Calculated properties

Q: What does PBEsol give for PbAl2HfO6 (I-42m) (at 10 GPa)?
A: The atomic volume is 10 Å3/atom.

Measurements on unstrained TiPbO3 (P4mm) find a volume of 12.62 Å³/atom (298 K, diffraction).
Q: What does MACE-MPA-0 (machine-learned potential) give for TiPbO$_3$ (R3m, #160) (+2% uniaxial strain along [0001])?
A: The atomic volume is 13 Å3/atom.

Task: estimate the SevenNet-0 (machine-learned potential) result for Cd$_3$MgSe$_2$Te$_2$ (P3m1, #156).
Answer: atomic volume 32 Å3/atom

Q: What does PBEsol give for Ga$_3$In$_2$P$_2$As$_3$ (Imm2, #44) (at 1 GPa)?
A: The atomic volume is 23 Å3/atom.

Q: What does PBE+rVV10L give for GeBi$_2$Se$_2$Te$_2$ (R3m, #160)?
A: The atomic volume is 30 Å3/atom.

Task: estimate the MACE-MPA-0 (machine-learned potential) result for Zn$_8$CdMgO$_{10}$ (P3m1, #156) (+1% uniaxial strain along [1-100]).
Answer: atomic volume 13 Å3/atom

Q: What does SevenNet-l3i5 (machine-learned potential) give for NbTa$_2$N$_3$ (R32, #155)?
A: The atomic volume is 11 Å3/atom.

In the lab, PbSiO3 (P2/c) shows a volume of 14.93 Å³/atom (diffraction).
Q: What does r2SCAN+D3(BJ) give for PbSiO$_3$ (Pm$\bar{3}$m, #221)?
A: The atomic volume is 10 Å3/atom.

Task: estimate the optB88-vdW result for MgCdTe2 (I-42d).
Answer: atomic volume 35 Å3/atom

Task: estimate the GFN1-xTB (tight binding) result for NiCo$_3$Si$_8$ (R$\bar{3}$m, #166) (at 20 GPa).
Answer: atomic volume 13 Å3/atom

Task: estimate the PBEsol result for Ag2CuIn (P3m1).
Answer: atomic volume 17 Å3/atom

Task: estimate the SCAN result for Ti$_2$MgO$_4$ spinel (Fd$\bar{3}$m, #227) (at 5 GPa).
Answer: atomic volume 11 Å3/atom